Experiment gives HoPO4 (I41/amd) a = 6.891, c = 6.031 Å (zircon). When holmium orthophosphate (space group I41/amd, no. 141) is calculated with revPBE, the lattice parameter a is 7.012 Å and the cell length c is 6.056 Å.
When MnPt (P4/mmm) is measured, a = 2.83, c = 3.66 Å (diffraction). When L10 platinum manganese is calculated with MS2, the lattice parameter a is 2.789 Å and the cell length c is 3.670 Å.
When cobalt ferrite (space group Imma, no. 74) is calculated with HSEsol, the lattice parameter a is 5.879 Å, the lattice parameter b is 5.838 Å and the cell length c is 8.320 Å.
When SrC2 (I4/mmm) is measured, a = 4.12, c = 6.72 Å (CaC2 type). We ran HSEsol on strontium dicarbide-I and found that its lattice parameter a is 4.056 Å and its cell length c is 6.741 Å.
As measured, ZnWO4 (P2/c) has a = 4.698, b = 5.722, c = 4.928 Å (powder XRD, on the paper's own axes). We ran r2SCAN+D4 on monoclinic zinc tungstate and found that its lattice parameter a is 4.661 Å, its lattice parameter b is 5.705 Å, its cell length c is 4.904 Å and its angle β between lattice vectors a and c is 90.49 °.
Measurements on CaMn2O4 (Pbcm) find a = 3.147, b = 9.953, c = 9.672 Å (20 K, diffraction, on the paper's own axes). When CaMn2O4 marokite is calculated with vdW-DF2, the lattice parameter a is 3.283 Å, the lattice parameter b is 10.247 Å and the cell length c is 9.836 Å.
In experiments on NaInTe2 (I4/mcm), a = 8.33 Å. We ran optB86b-vdW on NaInTe2 (space group I4/mcm, no. 140) and found that its lattice parameter a is 8.269 Å and its cell length c is 7.198 Å.
We ran r2SCAN+D3 on Na2Be4(B2O5)(BO3)2 (space group P1, no. 1) and found that its lattice parameter a is 8.817 Å, its lattice parameter b is 12.634 Å, its cell length c is 15.184 Å, its angle between the b and c axes is 90.00 °, its angle β between lattice vectors a and c is 89.99 ° and its lattice angle γ is 69.48 °.
Experimentally, CaPtO3 (Cmcm) has a = 3.126, b = 9.92, c = 7.351 Å (diffraction, on the paper's own axes). When CaPtO3 (space group Cmcm) is calculated with revTPSS, the lattice parameter a is 3.154 Å, the lattice parameter b is 9.867 Å and the cell length c is 7.374 Å.
Experiment gives TiS3 (P21/m) a = 4.968, b = 3.401, c = 8.81 Å (295 K, powder X-ray diffraction, on the paper's own axes). We ran revTPSS on titanium trisulfide (space group P21/m, no. 11) (remark: it relaxed far from the starting structure) and found that its lattice parameter a is 5.010 Å, its lattice parameter b is 3.395 Å, its cell length c is 10.396 Å and its angle β between lattice vectors a and c is 94.33 °.
Experimentally, Zn2SiO4 (R-3) has a = 13.96, c = 9.35 Å (S1_3 type). When Zn2SiO4 (space group R-3) is calculated with PBE+D3, the lattice parameter a is 14.028 Å and the cell length c is 9.353 Å.
When Ba6BiB3S12 (space group P21/c) is calculated with DFT (LDA), the lattice parameter a is 12.620 Å, the lattice parameter b is 20.708 Å, the cell length c is 8.135 Å and the angle β between lattice vectors a and c is 101.38 °.